[PBE] VCoAg in Imm2, -1.5% biaxial strain in the (001) plane (remark: doubtful): cell parameter a = 2.922 Å, unit-cell edge length b = 3.070 Å, c lattice constant = 9.279 Å, D_calc = 8.687 g/cm^3, average nearest-neighbor distance ⟨d_NN⟩ = 2.495 Å, d_min(Co–first shell) = 2.364 Å
[rev-vdW-DF2] Ge₃C in R3m: heat of formation = 0.57 eV/atom
[PBEsol] YSc₄GaN₆ in Cm, +1% biaxial strain in the (100) plane: volume per atom = 11.7 Å3/atom
[SevenNet-0 (machine-learned potential)] rutile tin(IV) oxide in P4₂/mnm: volume per atom = 12.6 Å3/atom; vs measured: volume = 11.92 Å³/atom (diffraction)
[PBE] InGaBSb₃ in Cm, +1% uniaxial strain along [010]: density of states within about 0.4 eV of the Fermi energy = 0.113 states/eV per atom, energy difference ΔE with respect to the unstrained lattice = 0.640 meV atom⁻¹, axial stress under uniaxial loading (tensile positive) = 0.757 GPa
[PBE] ZrVSi in P4/nmm, +4.5% shear strain between [001] and [100]: average nearest-neighbor distance ⟨d_NN⟩ = 2.585 Å, d_min(V–first shell) = 2.522 Å, first-shell V bond distance (max.) = 2.623 Å
[PBE+D3(BJ)] MoReS₂Se₂ in P-6m2: volume per atom = 18.7 Å3/atom
[r²SCAN] ZrSi₂O₆ in C222, +2.4% biaxial strain in the (001) plane: effective mass of electrons = 0.64 m0
[r²SCAN] AgIn in C2/m: density of states within about 0.2 eV of the Fermi energy = 0.305 states/eV per atom, mean carrier speed at the Fermi energy = 12.68 10⁵ m/s
[PBE] ordered Mg₀.₅Hg₀.₅F₂ in Cmmm: cell parameter a = 7.193 Å, unit-cell edge length b = 7.271 Å, c lattice constant = 3.300 Å, D_calc = 5.790 g/cm^3, average nearest-neighbor distance ⟨d_NN⟩ = 2.074 Å, d_min(Mg–first shell) = 1.987 Å
[AM05] TiSiC₂ in P3m1: m_h* (harmonic average over directions) = 0.376 m0
[r²SCAN] Zr₂TiGeO₈ in Cm, -1.2% biaxial strain in the (010) plane (remark: doubtful): effective mass of electrons = 5.82 m0